Crystal  Symmetry  Case  Method  Remark  Result  measured
RbAg2SbS4  P3221  structure relaxed with r2SCAN+rVV10  GLLB-SC  -  theoretical band gap 1.7 eV  -
hexagonal La2O2S  -  r²SCAN-relaxed geometry  TASK  -  theoretical minimum direct band gap 4.62 eV  -
Li2EuGeS4  I-42m  -  BLYP  in its own antiferromagnetic order  magnetization M 0.0 Bohr magnetons per atom  -
antifluorite Li2O  -  -  revPBE  -  isotropic modulus of rigidity 62.7 GPa; isotropic modulus of elasticity E 146 GPa; isotropic Poisson's ratio 0.166; elastic stiffness constant C11 191 GPa; elastic stiffness constant C12 14.0 GPa; elastic stiffness constant C13 14.0 GPa  Young's modulus = 140 GPa (ceramic), C11 = 202 GPa (300 K, inelastic neutron scattering), C12 = 21.5 GPa (300 K, inelastic neutron scattering)
ZrSe3  P21/m  on the r2SCAN+D4 structure  r2SCAN  -  optical permittivity ε_opt 9.03  -
CoSn-type RhPb  -  -  HSEsol  -  length of lattice vector a 5.626 Å; c 4.395 Å  a = 5.678, c = 4.428 Å (CoSn type, X-ray diffraction)
rock-salt InTe  -  -  rVV10  -  length of lattice vector a 6.350 Å  a = 6.177 Å (298 K)
body-centered cubic K  -  -  r2SCAN+D4  -  elastic stiffness constant C33 4.1 GPa; elastic stiffness constant C44 2.6 GPa; elastic stiffness constant C66 2.6 GPa  C44 = 1.88 GPa (single crystal, 298 K, adiabatic)
rock-salt TiN  Fm-3m  -  PBE  -  formation enthalpy -1.7 eV/atom  formation enthalpy = -338 kJ/mol (cubic, 298 K)
Y5Pb3  P63/mcm  -  r2SCAN  -  volume per atom 29 Å^3/atom  -
beryl (Be3Al2Si6O18)  -  r²SCAN-relaxed geometry  r2SCAN with independent particles and G0W0's gap, where absorption reaches 1 per μm  by direct transitions alone, 0.90 eV above the indirect gap  theoretical Eg,opt 9.87 eV  band gap = 8.9 eV (single crystal, 300 K, estimate from VUV reflection and luminescence excitation spectra)
UO  Fm-3m  -  RPBE  -  volume per atom 15 Å^3/atom  volume = 14.89 Å³/atom (diffraction)
alpha-NaSbS2  -  r²SCAN-relaxed geometry  LAK  -  theoretical minimum direct band gap 1.40 eV  NaSbS2 (alloy, Fm-3m): smallest direct gap = 2.0 eV (film, optical absorption)
CsCl-type CsI  -  -  r2SCAN+rVV10  -  isotropic modulus of rigidity 9.14 GPa; isotropic modulus of elasticity E 22.7 GPa; isotropic Poisson's ratio 0.239; elastic stiffness constant C11 26.9 GPa; elastic stiffness constant C12 8.3 GPa; elastic stiffness constant C13 8.3 GPa  shear modulus = 7.1 GPa (cubic, 293 K, polycrystalline average calculated from single-crystal elastic data), Young's modulus = 18 GPa, Poisson's ratio = 0.255 (298 K, adiabatic, Hill average of single-crystal elastic constants, ultrasonic), C11 = 24.5 GPa (CsCl type, single crystal, 298 K), C12 = 6.59 GPa (CsCl type, single crystal, 286 K)
cubic Mg2Ge  -  -  HSEsol  -  elastic stiffness constant C33 124 GPa; elastic stiffness constant C44 48.2 GPa; elastic stiffness constant C66 48.2 GPa  C44 = 47 GPa (single crystal, 298 K, adiabatic)
PbFeO(BO3)  Pnma  -  HSE06  -  formation enthalpy -1.9 eV/atom  -